Rb2AuAgSe2 [C2/m, #12] by HSE06 hybrid DFT -> calculated min. direct gap 2.524 eV, harmonic mean of the directional hole effective masses 0.670 m₀
Sc2MgZn [P4/mmm, #123], keeping the Sc2AgZn lattice by r2SCAN meta-GGA -> room-temperature resistivity 33.0 uOhm cm
ZnSnSe [P3m1, #156], keeping the HgSnSe lattice by r2SCAN meta-GGA (remark: doubtful) -> Fermi-surface average of vF 4.977 10⁵ m/s
LaZrCo2 [P4/mmm, #123] by MACE-MPA-0 (machine-learned potential) -> VRH shear modulus G 21.98 GPa, polycrystalline Young's modulus (Hill) 61.39 GPa, elastic stiffness c11 160.1 GPa, elastic stiffness c12 66.71 GPa, elastic stiffness c13 65.64 GPa, elastic stiffness c33 174.4 GPa
Ba2CaPb3S6 [C2/m] by B1WC (remark: doubtful: it includes the strain energy of another functional's geometry) -> E_mix (ref. CaPbS2 and BaPbS2, both R-3m) 10.96 meV per atom
hexagonal molybdenum phosphide, ε_biax = -3% in the (11-20) plane by DFT (PBEsol) -> calculated bandgap 0.00 eV [measured: unstrained MoP (P-6m2): band gap = 0 eV (a metal, no gap)]
TaVSi2P2 [P4mm] by MS2 (remark: doubtful: it includes the strain energy of another functional's geometry) -> enthalpy of formation -0.50 eV/atom
KBaTi2O6 [Fm-3m, #225] by HSE06 hybrid DFT -> calculated bandgap 0.00 eV
titanium orthosilicate [Cmmm, #65] by PET-MAD-S 1.6 (machine-learned potential) -> min. optical phonon freq. at Γ (imag. as negative) 115.7 cm⁻¹, directionally averaged lattice thermal conductivity κL at room temperature 22.78 W/(m·K), κl,avg (300 K, no isotope scattering) 22.97 W/(m·K)
MnFeInGa [Pmmm], -1% biaxial strain in the (010) plane by HSE06 hybrid DFT -> min. optical phonon freq. at Γ (imag. as negative) 95.38 cm⁻¹
LiHfPtTl [F-43m, #216] by r2SCAN meta-GGA -> harmonic mean of the directional hole effective masses 0.459 m₀
YSc2GaN4 [Pmm2] by r2SCAN meta-GGA -> CBM effective mass 0.75 m₀
AuSeCl [P-1, #2] by TM -> calculated bandgap 0.57 eV
Ti3Mo2Pt [P4/mmm, #123], pressure: 6 GPa by HSE06 hybrid DFT -> min. optical phonon freq. at Γ (imag. as negative) 60.40 cm⁻¹
CoCu5 [P4/mmm, #123] by DFT (PBEsol) -> volume per atom 11.2 Å3/atom
Ba2Se3 [Cmc21, #36] by r2SCAN meta-GGA -> volume per atom 33.5 Å3/atom
LaMoN3 [Pmc21, #26] by DFT-LDA (remark: doubtful: it relaxed to a cell whose proportions differ from the given one's by over 8%) -> volume per atom 12.5 Å3/atom
BeHg5Se4Te2 [P3m1] by DFT-LDA -> volume per atom 28.1 Å3/atom
AlBNP [Pmm2], -2.4% uniaxial strain along [001] by r2SCAN meta-GGA -> longest Al–neighbour distance in the first coordination sphere 1.905 angstrom, mean ε_trans 0.659 %
HfZrMo2N4 [P2/m, #10] by PET-MAD-S 1.6 (machine-learned potential) -> min. optical phonon freq. at Γ (imag. as negative) 19.69 cm⁻¹
ZrFe5O3 [P31m, #157] by HSE06 hybrid DFT -> total magnetic moment per atom 1.78 Bohr magnetons per atom
cubic BaFeO3 [Pm-3m, #221] by WC -> average DOS within approximately ±0.2 eV of the Fermi level 0.219 states/eV per atom, spin polarisation of the electronic states near the Fermi level -16.46 %, max. atomic spin moment ms 2.911 Bohr magnetons
Mg2BrI3 [Pm], +3% uniaxial strain along [010] by r²SCAN+D3(BJ) (remark: without LO-TO splitting) -> highest-frequency Γ mode without LO–TO splitting 269 cm⁻¹
TiMo3 [Fm-3m, #225] by DFT (PBEsol) (remark: without LO-TO splitting) -> highest-frequency Γ mode without LO–TO splitting 299 cm⁻¹